First-principles data

We ran PBEsol on α-Ti (P63/mmc) (remark: without LO-TO splitting) and found that its highest phonon wavenumber at q = 0 (without LO–TO splitting) is 193 cm^-1. When tetragonal TiPt2Al (No. 99) is calculated with LDA, the volume is 15 Å3/atom. When cubic TiBr2 (titanium dibromide) (No. 225) is calculated with PBE, the volume is 25 Å3/atom. When shandite Ni3Sn2S2 (+2.4% strain applied along the [0001] axis) is calculated with r2SCAN, the volume is 16 Å3/atom. Measurements on unstrained Ni3Sn2S2 (R-3m) find a volume of 16.19 Å³/atom (diffraction).